Simulation summary

Compound & Symmetry & Theory & Result & experiment \\
\hline
FeBa$_3$O$_5$ & Ibam & r2SCAN+U & theoretical smallest valence-to-conduction band separation at the same k-point 0.32 eV & - \\
PaCsI$_6$ & I4$_1$ & PBE & theoretical smallest valence-to-conduction band separation at the same k-point 1.55 eV & - \\
eitelite Na$_2$MgC$_2$O$_6$ & - & HSE06 & theoretical smallest valence-to-conduction band separation at the same k-point 6.69 eV & - \\
PbSr$_2$BaF$_8$ & I4/mmm & r2SCAN0 & theoretical smallest valence-to-conduction band separation at the same k-point 7.95 eV; volumetric mass density 5.42 g cm⁻³; energy above the convex hull of competing phases 10 meV atom⁻¹ & - \\
CdNaRbO$_2$ & I$\bar{4}$m2 & r2SCAN & theoretical smallest valence-to-conduction band separation at the same k-point 1.51 eV & - \\
BeOsSi & Pnma & r2SCAN & theoretical smallest valence-to-conduction band separation at the same k-point 1.09 eV & - \\
ZrFeF$_6$ & C2/m & HSE06 & theoretical smallest valence-to-conduction band separation at the same k-point 3.83 eV & - \\
Cs$_5$At$_4$Cl & P4/mmm & HSE06 & theoretical smallest valence-to-conduction band separation at the same k-point 4.05 eV & - \\
CsRuF3 & P4/mmm & HSE06 & theoretical smallest valence-to-conduction band separation at the same k-point 2.81 eV; volumetric mass density 5.24 g cm⁻³ & - \\
beta-yttrium disilicate & - & r2SCAN & theoretical smallest valence-to-conduction band separation at the same k-point 5.46 eV & - \\
GaLaBa$_2$Te$_5$ & Cmc2$_1$ & HSE06 & theoretical smallest valence-to-conduction band separation at the same k-point 1.03 eV & - \\
cadmium metatantalate (CdTa$_2$O$_6$) & P4$_2$/mnm & HSE06 & theoretical smallest valence-to-conduction band separation at the same k-point 4.27 eV & - \\
Hg$_3$Te$_2$Cl$_2$ & I2$_1$3 & HSE06+D3 & theoretical smallest valence-to-conduction band separation at the same k-point 2.86 eV; volumetric mass density 7.79 g cm⁻³; energy above the convex hull of competing phases -56 meV atom⁻¹ & smallest direct gap 2.82 eV (295 K, absorption edge), density 7.12 g/cm³ (powder) \\
GaCdKS$_3$ & P222$_1$ & r2SCAN & theoretical smallest valence-to-conduction band separation at the same k-point 2.19 eV & - \\
Ca(H$_2$SO$_4$)(SO$_4$)·H$_2$O & P$\bar{1}$ & r2SCAN+rVV10 & theoretical smallest valence-to-conduction band separation at the same k-point 6.46 eV & - \\
Ac$_7$K$_4$Cl$_{25}$ & P2$_1$/m & r2SCAN & theoretical smallest valence-to-conduction band separation at the same k-point 5.55 eV; theoretical band gap in the presence of spin-orbit coupling 5.51 eV & - \\